According to DFT-LDA, hexagonal Zr₃IrCoNiAl₃ (space group P-6, #174) has a density of states within about 0.2 eV of the Fermi level of 0.533 states/eV per atom. According to v2-sregTM, tetragonal MnMo₇ (space group P4/mmm, #123) ((100)-plane biaxial strain: +1.6%, cell clamped out of plane) has a density of states within about 0.2 eV of the Fermi level of 0.758 states/eV per atom and a spin polarisation near the Fermi level of 27.52 %. At the r²SCAN level, D0a MoNi₃ shows a volume of 11.5 Å³ per atom. As measured, it has a volume of 11.90 Å³/atom (diffraction). According to SevenNet-l3i5 (machine-learned potential), V3Nb2 (space group R-3m) has a bulk modulus of 170 GPa. At the PET-MAD-S 1.6 (machine-learned potential) level, trigonal B₄NP₂As (space group P3m1, #156) shows a bulk modulus of 179 GPa. According to HSE, tetragonal PtNi₃ (space group I4/mmm, #139) (remark: doubtful: the reference from which the result counts may be unsound) has an energy of formation of -0.24 eV per atom. At the r²SCAN level, monoclinic YScAlIn₃Te₆ (space group C2, #5) (C2-type order, 40% pairs of dissimilar atoms) shows a lattice constant a of 7.452 Å, a lattice constant b of 12.85 Å, a lattice constant c of 8.272 Å, a density of 5.587 g/cm³ and a mean distance to the nearest neighbour of 3.005 Å. According to GW (G0W0@HSE06), orthorhombic CdTiO₃ (space group Pnma, #62) has an onset of strong absorption (10 per μm) of 4.194 eV, a reflectance at 589 nm of 17.09 %, a refractive index at 589 nm of 2.409, an extinction coefficient at 589 nm of 0.000, a refractive index at 193 nm of 1.728 and an extinction coefficient at 193 nm of 1.304. At the r²SCAN level, hexagonal Mn₄NiC₂As (space group P-6m2, #187) (biaxially strained by -0.8% in the (11-20) plane) (remark: doubtful) shows an energy relative to the unstrained cell of 1.067 meV/atom and a mean in-plane stress, positive in tension of -1.759 GPa. At the PET-MAD-S 1.6 (machine-learned potential) level, tetragonal Cd₃W₂N₆ (space group I4/mmm, #139) (remark: without LO-TO splitting) shows a top optical phonon of 1018 cm⁻¹. At the r²SCAN+rVV10 level, YSc6InN8 (space group C2/m) shows a mean electron mass of 0.31 electron masses. According to revTPSS, MnSeO4 (space group Cmcm) (-0.75% biaxial strain in the (001) plane) has a net moment of 0.83 μB per atom. At the RS-DDH level, triclinic C₁₄H₁₄N₄O₆ (space group P-1, #2) shows a calculated band gap of 5.00 eV. According to GGA-PBEsol, monoclinic Ga₂Al₃As₅ (space group Cm, #8) has a volume of 22.8 Å³ per atom. At the optB88-vdW level, Al2Se3S2 (space group Cm) (-2% uniaxial strain along [010]) (remark: doubtful) shows a hole mass (harmonic mean over directions) of 1.956 m_e. According to MS2, Cd3HgS3Te (space group P3m1) (at 4 GPa) has a volume of 25.9 Å³ per atom.